Calculated properties

crystal  space group  case  method  remark  result  experimental value
CdHgTe2  P-4m2  -  GGA-PBEsol  -  bulk modulus 41 GPa  -
cubic CdF2  -  at 12 GPa  GGA-PBEsol  -  lowest zone-center optical phonon frequency (negative if imaginary) 283.1 cm-1; lattice thermal conductivity at 300 K, averaged over x, y and z 11.36 W/mK; average κL at 300 K (isotopically pure) 11.47 W/mK  CdF2 (Fm-3m) at ambient pressure: thermal conductivity 4.3 W/(m K) (300 K)
cassiterite (SnO2)  -  -  r²SCAN  -  calculated band gap 1.58 eV  band gap 3.7 eV (n-type)
TaWMo2  P2/m, #10  -  r²SCAN  -  ΔHf -0.09 eV per atom  -
Cu3Rh  Pm-3m, #221  -  GGA-PBE  -  calculated band gap 0.00 eV  -
cadmoindite (CdIn2S4)  -  -  MS2  -  effective mass of electrons 0.14 m_0  electron mass 0.18 m_e
SrZn2Sb2  P-3m1, #164  -  MS2  doubtful  near-Fermi-level density of states (DOS, window half-width ≈ 0.2 eV) 0.036 states/eV per atom  -
AlHfC2  P-6m2, #187  -  GGA-PBEsol  -  lowest zone-center optical phonon frequency (negative if imaginary) 198.1 cm-1; ρph(300 K) in the ab plane 60.26 μΩ-cm; ρc (phonon-limited, 300 K) 13.62 μΩ-cm; electronic MFP λe (T = 300 K) 3.471 nm  -